Simulation summary

According to DFT-LDA, MgCdZn2Te3S (Cm, monoclinic) has a volume of 27.6 Å³ per atom. At the DFT-LDA level, IrNiSi4 (R-3m, rhombohedral) shows a volume of 13.9 Å³ per atom. At the r²SCAN level, PbSnSSe (R3m, rhombohedral) (pressurized to 4.5 GPa) shows a volume of 25.1 Å³ per atom. According to r²SCAN, Zr2VGaN (Cmc2_1, orthorhombic) has a volume of 15.3 Å³ per atom. According to r²SCAN, Bi2Si2O7 (C2/m) (at 3 GPa) has a volume of 13.4 Å³ per atom. At the PET-OMat-S (machine-learned potential) level, HfTi3Pd2 (P4mm, tetragonal) shows a volume of 17.0 Å³ per atom. According to DFT-LDA, MgY3N (Pm-3m) has a volume of 21.8 Å³ per atom. At the r2SCAN+rVV10 level, LaLuNb2O8 (Cm) (+1% biaxial strain in the (001) plane) shows a volume of 13.3 Å³ per atom. At the HSE level, Ca2PtO4 (Cmmm, orthorhombic) shows a volume of 14.4 Å³ per atom. At the GGA-PBEsol level, Ba4Zn2AsP3 (Cm, monoclinic) shows a volume of 28.0 Å³ per atom. At the GGA-PBEsol level, Mn2AlGe (I4mm) (-1% uniaxial strain along [110]) shows a volume of 13.1 Å³ per atom. At the DFT-LDA level, Sr2TeI2 (P-3m1, trigonal) shows a volume of 39.0 Å³ per atom. At the r2SCAN+rVV10 level, AlB3N4 (Pm, monoclinic) (under uniaxial strain of -1% in the [001] direction) shows a volume of 7.5 Å³ per atom. According to CHGNet 0.3.0 (machine-learned potential), CrAu4 (C2/m) has a volume of 17.5 Å³ per atom. According to DFT-LDA, ZnCdHgAsI3 (Pm, monoclinic) has a volume of 33.1 Å³ per atom. According to BEEF-vdW, HfTiB4 (Immm, orthorhombic) has a volume of 9.3 Å³ per atom. At the PET-OMAD-S (machine-learned potential) level, c-boron nitride ((111) biaxial strain, ε = -0.5%) shows a volume of 5.8 Å³ per atom. Measurements on unstrained BN (F-43m) find a volume of 5.91 Å³/atom (diffraction). At the MACE-MPA-0 (machine-learned potential) level, TaMoCo2 (Cmmm, orthorhombic) shows a volume of 13.6 Å³ per atom. At the TM level, TlO3Cl (R3m, rhombohedral) shows a volume of 16.2 Å³ per atom. According to MACE-MPA-0 (machine-learned potential), V3HfCN3 (I4mm, tetragonal) has a volume of 9.7 Å³ per atom. At the HISS level, NbNiCuAl (P-6m2, hexagonal) shows a volume of 13.6 Å³ per atom. According to MACE-MPA-0 (machine-learned potential), B19 TiPt (Pmma, orthorhombic) ((001) biaxial strain, ε = -1%) has a volume of 15.5 Å³ per atom. When unstrained TiPt (Pm-3m) is measured, the volume is 16.26 Å³/atom (diffraction). According to PET-MAD-S 1.6+D3(BJ) (machine-learned potential), Sr2SeF2 (I4/mmm, tetragonal) has a volume of 20.5 Å³ per atom. According to r²SCAN, SrCaAl (P4/nmm, tetragonal) has a volume of 36.0 Å³ per atom. According to r²SCAN, Ta5Mo (P-1, triclinic) has a volume of 17.6 Å³ per atom. At the vdW-DF3-opt2 level, CdHgSeS (Cc) shows a volume of 27.6 Å³ per atom. At the optB86b-vdW level, Mg3Au3Ge (R-3m, rhombohedral) shows a volume of 19.5 Å³ per atom. According to r2SCAN+SOC, MgZr4Ag (P4/mmm, tetragonal) has a volume of 22.3 Å³ per atom. At the SevenNet-0 (machine-learned potential) level, WNi2 (Immm) (+2% biaxial strain in the (001) plane) shows a volume of 12.7 Å³ per atom. According to r2SCAN+SOC, PbO2 (lead dioxide) (C2/m, monoclinic) (pressurized to 3 GPa) has a volume of 13.8 Å³ per atom. As measured, PbO2 (P42/mnm) at ambient pressure has a volume of 13.87 Å³/atom (diffraction). According to r²SCAN, Sr2AuBiO6 (C2/m, monoclinic) has a volume of 15.1 Å³ per atom. According to GGA-PBEsol, Ce4Mn4SiGe3 (I4mm, tetragonal) (pressurized to 15 GPa) has a volume of 16.4 Å³ per atom.